Computed values

r2SCAN predicts that hexagonal MnCoSi has an average volume per atom of 11.6 Å³/atom. Measurements on MnCoSi (Pnma) find a volume of 12.34 Å³/atom (diffraction).
r²SCAN+rVV10 gives SrLaO2I (Cmcm) a formation enthalpy of -3.11 eV atom⁻¹.
r2SCAN predicts that 12R-Ba4Mn3NbO12 has a formation enthalpy of -2.77 eV atom⁻¹.
PBE predicts that Sc2TiVSi2 (P-4m2) has a formation enthalpy of -0.66 eV atom⁻¹.
HSEsol predicts that TlBaBiF6 (P-6) has a formation enthalpy of -2.83 eV atom⁻¹.
r2SCAN predicts that ScTi3S6 (C2/m) has a maximum atomic magnetic moment μ_max of 0.58 μ_B, a spontaneous magnetization of 0.00 T, an abs((N_↑ − N_↓)/(N_↑ + N_↓)) at EF of 0.0 % and a min(E_non-FM) − EFM of -5 meV per magnetic atom.
HSE06 gives Ba2HfMoO6 (P4/mmm) an average volume per atom of 13.9 Å³/atom.
PBE gives Fe2Hf3Ta2O13 (C2/m) an average volume per atom of 13.7 Å³/atom.
r2SCAN gives Ca2FeN2 (I4/mmm) a volumetric mass density of 3.48 g/cm³, a cohesive energy of the solid of 4.46 eV atom⁻¹ and a N(EF) of 0.52 per eV per atom.
DD-r²SCANH with spin-orbit coupling gives PbSnF6 (R-3) an Eg^dir − Eg (DD-r2SCANH) of 0.42 eV.
PBE predicts that tetragonal Na3SbS4 (P-421c) has a formation enthalpy of -0.78 eV atom⁻¹.
r2SCAN predicts that K4Ag5O10 (P2/m) has a volumetric mass density of 4.46 g/cm³, an E_hull (compound itself excluded from the hull) of 51 meV per atom, a cohesive energy of the solid of 3.06 eV atom⁻¹ and a N(EF) of 0.33 per eV per atom.